DFT results

crystal & symmetry & case & theory & remark & result & expt. \\
\hline
HgSe & Pnma & - & r2SCAN+D4 & - & formation energy -0.22 eV/atom & HgSe (sphalerite, F-43m): formation enthalpy -58.6 kJ/mol, or -0.304 eV/atom \\
Ti-Cu compound Ti$_{3}$Cu$_{4}$ & I4/mmm & - & PBE & - & volume 14.1 Å³/atom & volume 13.86 Å³/atom (diffraction) \\
PmRh$_{6}$BBi & F-43m & - & r²SCAN & - & density 11.80 g/cm³; energy above competing phases 65 meV/atom; states at Fermi level 0.83 per eV per atom & - \\
thallium cadmium tin telluride Tl$_{2}$CdSnTe$_{4}$ & I-42m & - & HSE06 & - & formation energy -0.39 eV/atom & - \\
cesium lutetium hafnium oxide CsLuHfO$_{4}$ & P2$_{1}$/m & - & r²SCAN & - & density 6.89 g/cm³; energy above competing phases 33 meV/atom; cohesive energy 6.57 eV/atom & - \\
barium bismuth oxide Ba$_{3}$Bi$_{5}$O$_{12}$ & P1 & - & r²SCAN & - & formation energy -1.76 eV/atom & - \\
Ba-Cd compound Ba$_{2}$Cd & P4/mmm & - & r2SCAN+rVV10 & - & formation energy -0.18 eV/atom & - \\
bromine (Br) & Pm-3m & - & r2SCAN+D3 & - & density 4.64 g/cm³; states at Fermi level 1.23 per eV per atom & Br2 (orthorhombic, Cmce): density 4.05 g/cm³ (123 K) \\
K$_{2}$Ba$_{4}$Nb$_{2}$O$_{9}$(O$_{2}$) & P1 & ISPIN = 1 & r²SCAN & - & volume 17.3 Å³/atom & - \\
cesium thallium strontium bromide Cs$_{2}$TlSrBr$_{5}$ & Cmc2$_{1}$ & - & r²SCAN & - & volume 42.1 Å³/atom & - \\
Fe$_{2}$CrO$_{3}$F$_{3}$ & P-1 & - & r2SCAN+U & the magnetic order is undecided & net magnetic moment 0.33 μB/atom & - \\
BiCuSCl$_{2}$ & Cmcm & - & r2SCAN+rVV10 & - & formation energy -0.78 eV/atom & - \\
EuYbPCl & R3m & - & r²SCAN & the magnetic order is undecided & largest atomic moment 6.81 μB; magnetisation 0.81 T; size of the spin polarisation at Fermi level 85 %; lead of parallel spins over the best other order 2 meV per magnetic atom & - \\
HfNiB2 & Pnma & - & r²SCAN & the magnetic order is undecided & net magnetic moment 0.06 μB/atom & - \\
Ba-Al compound BaAl$_{2}$ & I4$_{1}$/amd & - & r²SCAN & - & formation energy -0.20 eV/atom & - \\
potassium rhodium oxide KRh$_{2}$O$_{4}$ & Pm & - & r²SCAN & - & volume 14.4 Å³/atom & - \\
LiAsTeS & P2$_{1}$/m & - & r2SCAN+D4 & - & formation energy -0.59 eV/atom & - \\
potassium scandium sulfide KScS$_{2}$ & P6$_{3}$/mmc & - & HSE06 & - & theoretical least direct gap 3.71 eV & - \\
Ta-Ni-Pt compound TaNi$_{2}$Pt$_{2}$ & C2/m & - & a learned potential, on a structure that the potential relaxed and DFT didn't & - & volume by a learned potential, on a structure that it relaxed and DFT didn't 13.64 Å³ per atom; formation energy by a learned potential, on a structure that it relaxed and DFT didn't -0.462 eV per atom; energy above rivals by a learned potential, on a structure that it relaxed and DFT didn't 80 meV per atom & - \\
LaOI & P4/nmm & - & r2SCAN+rVV10 & - & density 5.94 g/cm³; energy above competing phases -183 meV/atom; cohesive energy 5.95 eV/atom & - \\
Tl$_{2}$CdSiSe$_{4}$ & I-42m & - & r2SCAN+rVV10 & - & volume 26.6 Å³/atom & - \\
RbAl2F6 & R-3m & - & HSE06 & - & theoretical band gap 4.85 eV & - \\
LiPt2NbS6 & P3m1 & - & r2SCAN+rVV10 & - & density 6.25 g/cm³; cohesive energy 4.71 eV/atom; states at Fermi level 0.381 per eV per atom & - \\
sodium indium oxide Na$_{5}$InO$_{4}$ & P-42m & - & r²SCAN & - & theoretical least direct gap 2.32 eV & - \\